crystal, symmetry, method, cell volume per atom [A^3/atom], experiment
Li3Cu13, No. 229, r²SCAN, 11.5, -
Li2CaSiO4, I-42m, HSE, 10.3, volume = 10.33 Å³/atom (diffraction)
1T-ZrSe2, -, r²SCAN+rVV10, 25.6, -
Li2BaSiTe4, No. 121, r²SCAN+rVV10, 31.2, -
D022-MgAl3, -, r²SCAN, 17.3, -
MnGe2Se4, No. 62, r²SCANh, 25.8, -
GdNi3, No. 166, r²SCAN, 14.3, volume = 14.70 Å³/atom (diffraction)
ScB3O6, Ibam, r²SCAN, 8.9, -